DFT results

PET-OMat-S (machine-learned potential) run on Gd2Ni8PbGe [Immm] (remark: without LO-TO splitting) finished: highest Γ-point phonon frequency = 301 cm^-1
r2SCAN run on CsCl-type HfRu, uniaxial [111] strain of +3%, laterally clamped (remark: without LO-TO splitting) finished: highest Γ-point phonon frequency = 163 cm^-1
HSEsol run on K2ZrTaO6 [Fm-3m] (remark: without LO-TO splitting) finished: highest Γ-point phonon frequency = 894 cm^-1
HSE06+D3 run on urea (CH4N2O) [P-421m] (remark: without LO-TO splitting) finished: highest Γ-point phonon frequency = 3640 cm^-1; vs experimental value: CH4N2O (P-421m): highest zone-centre phonon 3453 cm⁻¹ (film, FTIR transmission)
PET-OMat-S (machine-learned potential) run on PdNi2CuIn2 [Cmmm] (remark: without LO-TO splitting) finished: highest Γ-point phonon frequency = 248 cm^-1
SevenNet-l3i5 (machine-learned potential) run on Lu5Se4P [I4/mmm] (remark: without LO-TO splitting) finished: highest Γ-point phonon frequency = 332 cm^-1
PBEsol run on BeO [P42/mnm] (remark: without LO-TO splitting) finished: highest Γ-point phonon frequency = 967 cm^-1; vs experimental value: BeO (bromellite, P63mc): highest zone-centre phonon 1097 cm⁻¹ (Raman)
PBEsol run on K2SiS3 [C2/m] (remark: without LO-TO splitting) finished: highest Γ-point phonon frequency = 578 cm^-1
PET-OMAD-S (machine-learned potential) run on Cd3Lu4Ga [P4/mmm] (remark: without LO-TO splitting) finished: highest Γ-point phonon frequency = 138 cm^-1
SevenNet-0 (machine-learned potential) run on Ti8Co3Cu5 [P4mm] (remark: without LO-TO splitting) finished: highest Γ-point phonon frequency = 281 cm^-1
PET-MAD-S 1.6 (machine-learned potential) run on BaMgF2 [R-3m] (remark: without LO-TO splitting) finished: highest Γ-point phonon frequency = 409 cm^-1
PET-OMat-S (machine-learned potential) run on V3Cr3RhGa [R3] (remark: without LO-TO splitting) finished: highest Γ-point phonon frequency = 286 cm^-1